| Formula | Space group | Case | experimental value | Functional | Remark | Result |
|---|---|---|---|---|---|---|
| Fe7Pd | #65 | +2% strain along [100], no Poisson relaxation | - | GGA-PBE | - | total magnetic moment per atom 2.2 μ_B/atom |
| PbSn4Te5 | #139 | - | - | PET-MAD-S 1.6 (machine-learned potential) | - | V/N 33 Å³/atom |
| WTeO6 | #99 | - | - | HSE | - | calculated band gap Eg 1.9 eV |
| RuIrO4 | #14 | - | - | MACE-MPA-0 (machine-learned potential) | - | Voigt–Reuss–Hill shear modulus 118.6 GPa; Hill Young's modulus EH 310.5 GPa; νH 0.309; polycrystalline P-wave velocity 6.619 km s⁻¹; polycrystalline transverse sound velocity 3.482 km s⁻¹; θD^el 536.2 K |
| tetragonal BaTiO3 | P4mm | +1.6% biaxial strain in the (100) plane | unstrained BaTiO3 (P4mm): volume = 12.85 Å³/atom (diffraction) | PET-OMAD-S (machine-learned potential) | - | V/N 13 Å³/atom |
| HfZr3Si4 | Pmm2 | - | - | PET-MAD-S 1.6 (machine-learned potential) | - | V/N 18 Å³/atom |
| CrN | #194 | using the MoN cell parameters | - | GGA-PBE | doubtful | mean density of states in a window of roughly ±0.2 eV centred on EF 1.000 states/eV per atom |
| K2Zn6O7 | P42/mnm | - | - | r²SCAN | - | a-axis length 10.85 Å; lattice parameter c 3.326 Å; density 4.944 g/cm3; mean nearest-neighbour distance 2.039 Å; shortest Zn–neighbor distance in the first coordination shell 1.867 Å; distance from Zn to its farthest first-shell neighbor 2.035 Å |